First-principles data

formula & symmetry & case & functional & remark & result & measured \\
\hline
Co3TlN & Pm-3m, No. 221 & - & GGA-PBE & - & bulk modulus K 186 GPa & - \\
ordered KSn0.5Ge0.5Cl3 & Pm, No. 6 & -1.5% biaxial strain in the (100) plane & r²SCAN & - & atomic volume 29.4 Å^3/atom & - \\
manganese metagermanate & R3c, No. 161 & -2.4% biaxial strain in the (0001) plane & MACE-MPA-0 (machine-learned potential) & - & atomic volume 10.3 Å^3/atom & unstrained MnGeO3 (Pbca): volume = 12.07 Å³/atom (diffraction) \\
Na5LiF6 & C2/m, No. 12 & -0.5% uniaxial strain along [100] & PET-MAD-S 1.6 (machine-learned potential) & - & strain energy 0.073 meV atom⁻¹; applied uniaxial stress (σ > 0 for tension) -0.406 GPa & - \\
Tb2Co15Ga2C3 & R-3m, No. 166 & - & GGA-PBE & - & formation energy per atom -0.09 eV atom⁻¹ & - \\
ordered GaP0.25As0.75 & Amm2, No. 38 & - & GFN1-xTB (tight binding) & - & bulk modulus K 60 GPa & - \\
WAsBr & P-6m2, No. 187 & - & rSCAN & - & D(E) averaged from about 0.2 eV below to about 0.2 eV above E_F 0.697 states/eV per atom & - \\
zinc oxide & F-43m, No. 216 & - & GGA-PBEsol & - & atomic volume 11.8 Å^3/atom & ZnO (P63mc): volume = 11.80 Å³/atom (diffraction) \\
Bi2RuAlO6 & R-3, No. 148 & - & MACE-MPA-0 (machine-learned potential) & without LO-TO splitting & highest optical phonon frequency at Γ 578 1/cm & - \\
ordered In0.5Ga0.5N & P3m1, No. 156 & - & PET-OMAD-S (machine-learned potential) & - & atomic volume 13.4 Å^3/atom & - \\
Ge2BiAsTe5 & P3m1, No. 156 & P3m1 order with 30% unlike pairs & GGA-PBE & doubtful: the gap is so narrow that the bands may be crossed or inverted & computed band gap 0.11 eV & - \\
rock-salt scandium arsenide & Fm-3m, No. 225 & - & GGA-PBE & - & bulk modulus K 86 GPa & - \\